DFT results

PBE predicts that Ba₂ZrSnO₆ in Fm3̄m has an electron band mass of 0.46 m_e.

PBE predicts that WTiMo2Se8 in Pm has a density of electronic states g(E) within roughly 0.4 eV on either side of the Fermi level of 0.423 states/eV per atom.

When unstrained AuAgTe4 (P2/c) is measured, the highest zone-centre phonon is 158 cm⁻¹ (300 K, polarized Raman). r2SCAN predicts that AuAgTe4 in P2/c (+1.5% uniaxial strain along [010], other dimensions held) (remark: without LO-TO splitting) has a highest Γ-point phonon frequency of 169 cm⁻¹.

PBE predicts that Zn₆S₃Se₂Te in P4/mmm (remark: doubtful) has a density of electronic states g(E) within roughly 0.4 eV on either side of the Fermi level of 0.210 states/eV per atom.

r2SCAN predicts that LiCuS in P6₃/mmc (+1% isotropic strain within the (0001) plane) has a calculated min. direct gap of 1.247 eV.

LDA predicts that a 2D slab of SnSe (isotropic in-plane strain of +4.8%) has a strain energy of 36.63 meV atom⁻¹ and a mean in-plane stress (σxx + σyy)/2 (negative in compression) of 2.332 N/m.

PBE+U gives CuCrSiO₄ in Pnma a mean atomic volume of 11 Å^3/atom.

As measured, Mg2Pb (Fm-3m) has a = 6.82 Å (fluorite type (C1)) and a density of 5.1 g/cm³ (antifluorite). PBEsol gives Mg₂Pb in Fm3̄m a cell length a of 6.829 angstrom, a ρ of 5.335 g cm⁻³, an average nearest-neighbor distance ⟨dNN⟩ of 2.957 angstrom, a minimum first-shell distance around Mg of 2.957 angstrom and a longest Mg–neighbour distance in the first coordination sphere of 2.957 angstrom.

PBEsol gives ordered Ge₀.₁₂₅Si₀.₈₇₅ in Pm (+3% shear deformation between [010] and [100]) a lowest optical phonon frequency at Γ (imaginary shown as negative) of 78.38 cm⁻¹.

PBEsol predicts that LuGa₂AlS₆ in R3 (+3% isotropic strain within the (0001) plane) has a (0001) out-of-plane strain of -2.518 %.

PBEsol gives a sheet of PbO an electron affinity (EA) of 2.1 eV.

SevenNet-l3i5 (machine-learned potential) predicts that PbZnSe₂ in P6̄m2 (remark: doubtful: it includes the strain energy of another functional's geometry) has an enthalpy of formation of -0.4 eV per atom.

PET-MAD-S 1.6 (machine-learned potential) gives RuSe₂ in Pnnm (lattice fixed to that of FeSe₂) a G_VRH of 115.6 GPa, an isotropic Young's modulus in the Voigt–Reuss–Hill (VRH) scheme of 298.6 GPa, a ν_VRH of 0.292, a longitudinal wave speed cL in a polycrystal of 6.735 km s⁻¹, an aggregate shear-wave velocity VS of 3.651 km s⁻¹ and a θD from elastic constants of 476.1 K.

PBE+D3(BJ) gives CrF₂ in P2₁/c a minimum first-shell distance around F of 1.978 angstrom and a longest F–neighbour distance in the first coordination sphere of 1.990 angstrom.

In experiments on YTaO4 (C2/c), the band gap is 5.0 eV (transmittance). GW (G₀W₀@PBE) predicts that YTaO₄ in Cmmm has a calculated min. direct gap of 4.277 eV.

r2SCAN+rVV10 gives PbSnSe₃ in R3m a density of electronic states g(E) within roughly 0.2 eV on either side of the Fermi level of 0.204 states/eV per atom.